[DFT-PBEsol] Co5Ru4 in I4/mmm: reflectivity at 589 nm = 76.21 %, n(589 nm) = 2.918, extinction coefficient at 589 nm = 5.806, n(193 nm) = 0.935, extinction coefficient at 193 nm = 2.214
[PBEsol+DMFT] Al2Co3Cu in P4/mmm, tetragonal, fixed TiCo3Al2 cell: largest local d moment surviving at long times in the paramagnet = 0.430 Bohr magnetons, largest instantaneous d-shell magnetic moment = 1.452 Bohr magnetons, m*/m_band = 1.747
[TM] Pb3Te4 in R-3m, rhombohedral (remark: doubtful: it includes the strain energy of another functional's geometry): ΔE_f = -0.21 eV atom⁻¹
[BEEF-vdW] Ga4AgNi in P4/mmm, tetragonal, -2% uniaxial deformation along [001]: calculated energy gap = 0.00 eV
[DFT-HSE06] CuAl2-type In2Ag, +1.5% uniaxial deformation along [001]: density of electronic states g(E) within roughly 0.2 eV on either side of the Fermi level = 0.344 states/eV per atom
[DFT (LDA)] TlAgNa2F6 in R3, rhombohedral, biaxially strained by -1% in the (11-20) plane (remark: doubtful): directional harmonic mean hole mass ⟨1/m_h*⟩⁻¹ = 9.107 m₀
[vdW-DF2] Mn3PtNi4 in I4/mmm: density of electronic states g(E) within roughly 0.2 eV on either side of the Fermi level = 1.147 states/eV per atom, spin polarization near the Fermi level = 6.84 %, largest atomic spin magnetic moment = 3.153 Bohr magnetons
[PET-MAD-S 1.6 (machine-learned potential)] Ta2Ba4O9 in P63/m, hexagonal: volume = 17.7 A^3/atom; vs measured: volume 17.83 Å³/atom (diffraction)
[GFN1-xTB (tight binding)] Ti2S in P63/mmc, hexagonal: volume = 16.7 A^3/atom; vs measured: Ti2S (Pnnm): volume 14.72 Å³/atom (diffraction)
[EAM (force field)] NiPdCo4 in Cm, monoclinic: compression modulus = 171 GPa
[GLLB-SC] ZrHf4S6Se4 in P3m1, trigonal, P = 0.5 GPa: calculated minimum direct band gap = 2.111 eV
[DFT-PBEsol] CuNi4Mo in I422, tetragonal: reflectivity at 589 nm = 59.51 %, n(589 nm) = 4.419, extinction coefficient at 589 nm = 3.781, n(193 nm) = 1.262, extinction coefficient at 193 nm = 2.360